Calculated properties

[HSE06] monoclinic strontium manganese tungsten oxide Sr2MnWO6 (P2_1/c, No. 14), under biaxial strain of +0.8% in the (100) plane (remark: not the ground state): largest spin moment on one atom = 4.418 μB, energy relative to the unstrained cell = 1.226 meV/atom, mean in-plane stress, positive in tension = 1.897 GPa; vs measured: unstrained Sr2MnWO6 (P21/c): ordered moment = 4.54 μB (for Mn, 2.4 K, neutron powder diffraction)
[PET-OMAD-S (machine-learned potential)] orthorhombic Ag2CdSiSe2Te2 (Fmm2, No. 42), under biaxial strain of +1% in the (001) plane: volume = 27.9 Å³ per atom